Volume: theory against experiment

### C10H12N2 (P21/c)
| source | value | notes |
|---|---|---|
| r2SCAN+rVV10 | 8.34 Å³/atom | calculated |
| rVV10 | 8.494 Å³/atom | calculated |
| r2SCAN+D3(BJ) | 8.434 Å³/atom | calculated |
| expt. | 9.28 Å³/atom | 298 K, diffraction |

### Fe2(PO4)Cl (C2/c)
| source | value | notes |
|---|---|---|
| r2SCAN+U | 13.69 Å³/atom | calculated |
| expt. | 13.54 Å³/atom | diffraction |

### Ba2NH (R-3m)
| source | value | notes |
|---|---|---|
| hybrid DFT (HSE06) | 23.96 Å³/atom | calculated |
| PET-OMAD-S (machine-learned potential) | 23.18 Å³/atom | calculated |
| PET-OMat-S (machine-learned potential) | 24.73 Å³/atom | calculated |
| DFT-LDA | 22.24 Å³/atom | calculated |
| DFT (r2SCAN) | 24.01 Å³/atom | calculated |
| RPBE | 25.56 Å³/atom | calculated |
| DFT (PBE) | 24.19 Å³/atom | calculated |
| DFT (PBEsol) | 23.22 Å³/atom | calculated |
| expt. | 23.97 Å³/atom | 293 K, diffraction |

### C6H12F6N2OSi (P21)
| source | value | notes |
|---|---|---|
| r2SCAN+rVV10 | 8.7 Å³/atom | calculated |
| expt. | 9.28 Å³/atom | 100 K, diffraction |